Calculated properties

formula; symmetry; system; method; computed band gap [eV]; experimental value
TlMgBiBr6; P312; -; r2SCAN0; 4.8; -
RbC2N2Br; C2/m; -; evGW@r2SCAN; 9.1; -
SrSn4Se5; Immm; -; LDA; 0.2; -
Ca6ZrSe8; Fm-3m; +2.4% biaxial strain in the (111) plane, other dimensions held; r2SCAN+D3(BJ)-ATM; 2.0; -
Li2AuCoO4; Pm; -; HSE06; 3.3; -
ScGaAlN3; Imm2; -0.75% uniaxial strain along [010]; r²SCAN; 2.1; -
Ga3Al2As3P2; Cm; +2.25% shear strain between [001] and [010]; evGW0@r2SCAN; 1.9; -
CuHg2AlS4; I-4; -; evGW@r2SCAN; 0.7; -
MgCdZnO3; P3m1; -0.75% uniaxial strain along [1-100]; DD-r2SCANH; 2.3; -
trititanium aluminide; Pm-3m; on the lattice of Ti3In; HISS; 0.0; unstrained Ti3Al (P63/mmc): band gap 0 eV (metallic, no gap)
Bi2OS2; Ibam; -; r2SCAN0; 2.9; Bi2OS2 (tetragonal layered, CeOBiS2 type, P4/nmm): band gap 0.99 eV (powder, diffuse reflectance)
AlHCl; I4/mmm; -; WC; 2.1; -
SnGe4Si; P3m1; -; HSE12; 0.4; -
Ba2GeS4; Ama2; on the lattice of Ba2SiS4; r²SCAN; 3.0; -
SrVP2O8; C2/m; -; HSE12s; 3.7; -
In3Ga2Tl2P7; R3m; -; MS2; 0.3; -